{"compound": "FeSeS", "space_group": "Pmn2_1", "method": "MACE-MPA-0 (machine-learned potential)", "shear modulus (Hill average) [GPa]": 94.31, "Young's modulus (Hill average) [GPa]": 230.0, "Poisson's ratio (Hill average)": 0.220, "longitudinal speed of sound in a polycrystal [km/s]": 6.486, "transverse speed of sound in a polycrystal [km/s]": 3.888, "elastic Debye temperature [K]": 521.5}
{"compound": "α-Sn", "space_group": "Fd-3m", "measured": "C11 69 GPa (semiconducting form), C12 33 GPa (inelastic neutron scattering data), C44 36.2 GPa (inelastic neutron scattering); Sn (I41/amd): shear modulus 18 GPa (cast), Young's modulus 54.3 GPa (polycrystal, 291 K, cast, static or longitudinal vibrations), Poisson's ratio 0.34 (298 K)", "method": "GFN1-xTB (tight binding)", "shear modulus (Hill average) [GPa]": 17.58, "Young's modulus (Hill average) [GPa]": 47.97, "elastic constant C11 [GPa]": 74.61, "elastic constant C12 [GPa]": 50.91, "elastic constant C44 [GPa]": 22.91, "Poisson's ratio (Hill average)": 0.364}
{"compound": "ordered Mg0.5Zn0.5Cl2", "space_group": "C2/m", "method": "PET-OMat-S+D3(BJ) (machine-learned potential)", "shear modulus (Hill average) [GPa]": 14.07, "Young's modulus (Hill average) [GPa]": 35.39}
{"compound": "Co3Ni2Si10", "space_group": "C2/m", "method": "MACE-MPA-0 (machine-learned potential)", "shear modulus (Hill average) [GPa]": 67.24, "Young's modulus (Hill average) [GPa]": 180.3}
{"compound": "Li2IrReO6", "space_group": "R-3", "method": "DFT (PBE)", "shear modulus (Hill average) [GPa]": 88.01, "Young's modulus (Hill average) [GPa]": 223.1, "elastic constant C11 [GPa]": 277.0, "elastic constant C12 [GPa]": 77.83}
{"compound": "Zr3SnSi4S2O14", "space_group": "Pm", "method": "MACE-MPA-0 (machine-learned potential)", "shear modulus (Hill average) [GPa]": 47.85, "Young's modulus (Hill average) [GPa]": 125.3, "highest zone-centre vibration of the computed cell [cm⁻¹]": 966.3, "energy of mixing from Zr2Si2SO7 and Sn2Si2SO7 in the Cm structure [meV/atom]": -3.647, "Poisson's ratio (Hill average)": 0.310, "longitudinal speed of sound in a polycrystal [km/s]": 6.399}
{"compound": "Al3In3Ga2P6As2", "space_group": "P1", "method": "PET-OMat-S (machine-learned potential)", "shear modulus (Hill average) [GPa]": 37.70, "Young's modulus (Hill average) [GPa]": 95.28, "highest zone-centre vibration of the computed cell [cm⁻¹]": 414.9, "energy of mixing from In3GaP3As and Al3GaP3As in the Cm structure [meV/atom]": 2.686, "Poisson's ratio (Hill average)": 0.264, "Vickers hardness (empirical estimate) [GPa]": 5.693}
{"compound": "Ga2Se2S", "space_group": "P1", "method": "PET-MAD-S 1.6+D3(BJ) (machine-learned potential)", "shear modulus (Hill average) [GPa]": 25.64, "Young's modulus (Hill average) [GPa]": 63.29, "highest zone-centre vibration of the computed cell [cm⁻¹]": 327.4, "energy of mixing from Ga2Se3 and Ga2S3 in the Cc structure [meV/atom]": 8.227}
{"compound": "InCu3O2", "space_group": "R-3m", "method": "WC", "shear modulus (Hill average) [GPa]": 7.92, "Young's modulus (Hill average) [GPa]": 22.86, "elastic constant C11 [GPa]": 85.86, "elastic constant C12 [GPa]": 49.63, "elastic constant C13 [GPa]": 58.67, "elastic constant C33 [GPa]": 94.60}
{"compound": "ScGaBiAlO6", "space_group": "R3", "method": "MACE-MPA-0 (machine-learned potential)", "shear modulus (Hill average) [GPa]": 67.55, "Young's modulus (Hill average) [GPa]": 174.5, "elastic constant C11 [GPa]": 276.7, "elastic constant C12 [GPa]": 133.9, "elastic constant C13 [GPa]": 70.02, "elastic constant C33 [GPa]": 194.8}
{"compound": "cubic HgTe", "space_group": "F-43m", "measured": "shear modulus 14.7 GPa, Young's modulus 39.4 GPa (290 K, Hill average from single-crystal stiffnesses), C11 59.7 GPa, C12 38.1 GPa (zincblende, 290 K), C44 20.4 GPa (single crystal, 290 K), Poisson's ratio 0.344 (isotropic average of measured elastic constants)", "method": "r2SCAN+D3(BJ)-ATM", "remark": "doubtful", "shear modulus (Hill average) [GPa]": 12.37, "Young's modulus (Hill average) [GPa]": 33.81, "elastic constant C11 [GPa]": 51.01, "elastic constant C12 [GPa]": 37.76, "elastic constant C44 [GPa]": 18.78, "Poisson's ratio (Hill average)": 0.366}
{"compound": "cubic CaTiO3", "measured": "CaTiO3 (perovskite, Pnma): shear modulus 104 GPa (isotropic aggregate value)", "method": "PBEsol+U", "shear modulus (Hill average) [GPa]": 109.5, "Young's modulus (Hill average) [GPa]": 272.9, "elastic constant C11 [GPa]": 356.0, "elastic constant C12 [GPa]": 91.35, "elastic constant C44 [GPa]": 96.42}
{"compound": "ordered In0.6Al0.4As0.4Sb0.6", "space_group": "Imm2", "method": "PET-OMat-S (machine-learned potential)", "shear modulus (Hill average) [GPa]": 24.15, "Young's modulus (Hill average) [GPa]": 61.68, "Poisson's ratio (Hill average)": 0.277, "Vickers hardness (empirical estimate) [GPa]": 3.647, "longitudinal speed of sound in a polycrystal [km/s]": 4.004, "transverse speed of sound in a polycrystal [km/s]": 2.224}
{"compound": "Si3Ge2Sn", "space_group": "P3m1", "method": "DFT (PBEsol)", "remark": "doubtful", "shear modulus (Hill average) [GPa]": 42.85, "Young's modulus (Hill average) [GPa]": 107.3, "elastic constant C11 [GPa]": 129.9, "elastic constant C12 [GPa]": 50.28, "elastic constant C13 [GPa]": 33.78, "elastic constant C33 [GPa]": 153.8}
{"compound": "SrCa2Hg3", "space_group": "P-3m1", "method": "MACE-MPA-0 (machine-learned potential)", "shear modulus (Hill average) [GPa]": 16.14, "Young's modulus (Hill average) [GPa]": 40.79, "highest zone-centre vibration of the computed cell [cm⁻¹]": 138.3, "energy of mixing from SrHg and CaHg in the Pm-3m structure [meV/atom]": 11.56, "Poisson's ratio (Hill average)": 0.264, "longitudinal speed of sound in a polycrystal [km/s]": 2.636}
{"compound": "NaLiTaNbO6", "space_group": "R3", "method": "SevenNet-l3i5 (machine-learned potential)", "shear modulus (Hill average) [GPa]": 47.20, "Young's modulus (Hill average) [GPa]": 120.3, "elastic constant C11 [GPa]": 164.4, "elastic constant C12 [GPa]": 45.94, "elastic constant C13 [GPa]": 49.89, "elastic constant C33 [GPa]": 179.7}